Computed values

SG4 predicts that Y2Zn3Al (Cm) has a density of states within about 0.2 eV of the Fermi energy of 0.556 states/eV per atom.

PBEsol gives rhombohedral calcium mercury selenide CaHgSe<sub>2</sub> (No. 166) a reciprocal of the direction-averaged inverse hole effective mass of 0.353 mₑ.

r2SCAN+D3(BJ) predicts that monoclinic barium strontium calcium oxide Ba<sub>2</sub>SrCaO<sub>4</sub> (No. 10) (+5.4% shear deformation between [100] and [010]) has a strain energy per atom of 7.439 meV/atom and a tangential stress of 2.445 GPa.

PBEsol gives alpha-PbO2 (Pbcn) a lowest ω<sub>opt</sub>(Γ) (< 0 if imaginary) of 77.73 cm^-1.

SOGGA gives monoclinic yttrium scandium oxide YScO<sub>4</sub> (No. 8) (+1% biaxial strain parallel to (010)) a theoretical band gap of 3.42 eV.

PET-OMat-S (machine-learned potential) predicts that hexagonal tin silicide SnSi<sub>3</sub> (No. 187) (-0.5% [0001] uniaxial strain) has an average lattice thermal conductivity at 300 K of 32.30 W/m·K, a phonon thermal conductivity perpendicular to the c-axis at 300 K of 38.76 W/m·K, a lattice thermal conductivity in the c direction at 300 K of 19.38 W/m·K and an orientation-averaged phonon thermal conductivity at 300 K for isotopically pure material of 35.01 W/m·K.

r2SCAN gives orthorhombic C1 N3 Nb4 (No. 25) an e-ph coupling constant of 0.240 and a mean free path of electrons at 300 K of 7.247 nm.

OFR2 gives monoclinic rubidium thallium indium chloride RbTlIn<sub>2</sub>Cl<sub>4</sub> (No. 10) (+2.4% biaxial strain parallel to (010)) a V/N of 32.6 Å^3/atom.

PBEsol predicts that HfCuGe (P63/mmc) has a lowest ω<sub>opt</sub>(Γ) (< 0 if imaginary) of 61.77 cm^-1.

optB88-vdW gives orthorhombic S1 Sb2 Sc3 (No. 71) (remark: doubtful: it includes the strain energy of another functional's geometry) a ΔE<sub>f</sub> of -1.31 eV atom⁻¹.

PET-OMat-S (machine-learned potential) gives trigonal lanthanum scandium indium nitride LaSc<sub>2</sub>In<sub>3</sub>N<sub>6</sub> (No. 156) a V/N of 13.3 Å^3/atom.

r2SCAN gives monoclinic calcium chromium nitride Ca<sub>2</sub>CrN<sub>2</sub> (No. 12) a theoretical band gap of 0.00 eV.

PBEsol gives monoclinic cadmium tin bismuth antimonide CdSnBiSb (No. 8) a density of states within about 0.4 eV of the Fermi energy of 0.300 states/eV per atom and a largest normal-mode wavenumber at the simulation cell's Brillouin-zone center of 163.6 cm^-1.

SG4 gives cubic palladium phosphide Pd<sub>2</sub>P (No. 225) a density of states within about 0.2 eV of the Fermi energy of 0.686 states/eV per atom, a mean Fermi velocity ⟨v<sub>F</sub>⟩ of 5.632 10⁵ m/s, an isotropic shear modulus μ (Hill approximation) of 42.51 GPa, a Hill-averaged Young's modulus of 118.5 GPa, a single-crystal elastic constant C11 of 238.2 GPa and a single-crystal elastic constant C12 of 160.4 GPa.

r2SCAN gives rhombohedral Ga1 In3 P2 Sb2 (No. 160) a density of states within about 0.2 eV of the Fermi energy of 0.023 states/eV per atom.

PBEsol gives NiAs-type TiSe (+1% biaxial strain parallel to (11-20)) a lowest ω<sub>opt</sub>(Γ) (< 0 if imaginary) of 170.2 cm^-1.

PBEsol predicts that TiPtCuAl (F-43m) has a ΔE<sub>f</sub> of -0.72 eV atom⁻¹.

DD-r2SCANH gives cubic Ge1 N8 Si5 (No. 216) a theoretical minimum vertical band gap of 5.502 eV.

MACE-MPA-0 (machine-learned potential) predicts that BaSrSnS4 (Ama2) has an isotropic shear modulus μ (Hill approximation) of 15.46 GPa, a Hill-averaged Young's modulus of 39.23 GPa, a largest normal-mode wavenumber at the simulation cell's Brillouin-zone center of 335.4 cm^-1, a Sr<sub>2</sub>SnS<sub>4</sub>–Ba<sub>2</sub>SnS<sub>4</sub> mixing energy (Ama2 endmembers as reference) of -1.814 meV/atom, a ν (Hill average) of 0.269 and a longitudinal sound speed in the polycrystalline material of 3.592 km s⁻¹.

PBEsol gives orthorhombic As1 Eu2 Fe4 P3 (No. 38) (fixed Eu<sub>2</sub>Pd<sub>4</sub>AsP<sub>3</sub> cell) (remark: doubtful) a density of states within about 0.2 eV of the Fermi energy of 1.384 states/eV per atom.

revTPSS gives tetragonal Co4 Mo1 Si6 W1 (No. 139) a density of states within about 0.4 eV of the Fermi energy of 0.719 states/eV per atom.

rev-vdW-DF2 gives CaMgAsCl (R-3m) a V/N of 24.4 Å^3/atom.

PET-OMat-S (machine-learned potential) gives tetragonal Co-Sn compound CoSn<sub>2</sub> (No. 140) a V/N of 18.6 Å^3/atom. Measurements on it find a volume of 18.42 Å³/atom (diffraction).

PET-OMat-S (machine-learned potential) gives trigonal magnesium lanthanum cobalt phosphide MgLaCo<sub>2</sub>P<sub>2</sub> (No. 164) a K<sub>0</sub> of 112 GPa.